Simulation summary

| crystal | symmetry | functional | result | measured |
|---|---|---|---|---|
| chalcopyrite AgGaSe2 | I-42d | HSE06@PBE | theoretical bandgap 1.27 eV | band gap = 1.83 eV (polycrystal, 10 K, photoluminescence) |
| rutile PdO2 | - | DFT (PBE) | cell parameter a 4.589 angstrom; c-axis lattice parameter 3.205 angstrom; mass per unit volume 6.811 g/cc; mean nearest-neighbor separation 2.002 angstrom; shortest O–neighbor distance in the first coordination shell 2.002 angstrom; distance from O to its farthest first-shell neighbor 2.028 angstrom | a = 4.483, c = 3.101 Å (powder), density = 7.44 g/cm³ (rutile, powder, pycnometric) |